Simulation summary

ScMn2BiO6 in R3 (-2.4% biaxial strain in the (0001) plane) was studied in MACE-MPA-0 (machine-learned potential), where its volume per atom equals 12 Å³ per atom.
ordered Ge1.5Si1.5N4 in Pm was studied in CHGNet 0.3.0 (machine-learned potential), where its volume per atom equals 12 Å³ per atom.
Within DFT (PBE), InCsO2 in P6_3/mmc (at 8 GPa) is found to have a volume per atom of 16 Å³ per atom.
Within DFT (PBEsol), tetragonal yttrium dicarbide in I4/mmm is found to have a volume per atom of 13 Å³ per atom. In the lab, it shows a volume of 13.95 Å³/atom (diffraction).
Al2InScN4 in P1 (P1 order with 67% unlike pairs) was studied in PET-MAD-S 1.6 (machine-learned potential), where its volume per atom equals 12 Å³ per atom.
InAuPdCo in F-43m (at 4 GPa) was studied in DFT (PBEsol), where its volume per atom equals 15 Å³ per atom.
Within vdW-DF-cx, NbAlScLiO6 in Pm is found to have a volume per atom of 12 Å³ per atom.
Zr4HfN5 in R-3m was studied in DFT (PBEsol), where its volume per atom equals 12 Å³ per atom.
NbZrHfVO8 in I-4 (at 6 GPa) was studied in r2SCAN+D3(BJ), where its volume per atom equals 10 Å³ per atom.
barium monosilicide in Cmcm was studied in DFT (PBEsol), where its volume per atom equals 30 Å³ per atom. Measurements on BaSi (Cmcm) find a volume of 30.97 Å³/atom (diffraction).
Within vdW-DF-cx, ordered Ta0.5Nb0.5N in Imm2 is found to have a volume per atom of 11 Å³ per atom.
Co3IrGeSi3 in R3 (at 2.5 GPa) was studied in PW91, where its volume per atom equals 12 Å³ per atom.
Within DFT (PBE), MnCrSb2 in P-3m1 is found to have a volume per atom of 20 Å³ per atom.
AlIn4P2As3 in C2 was studied in DFT (PBEsol), where its volume per atom equals 26 Å³ per atom.
Within PBE+D3(BJ), ordered Hf0.75Ti0.25Te2 in P2/m (+1.5% biaxial strain in the (001) plane) is found to have a volume per atom of 28 Å³ per atom.
Within SevenNet-l3i5 (machine-learned potential), vacancy-ordered double perovskite WRb2Cl6 is found to have a volume per atom of 30 Å³ per atom. As measured, it has a volume of 27.42 Å³/atom (293 K, diffraction).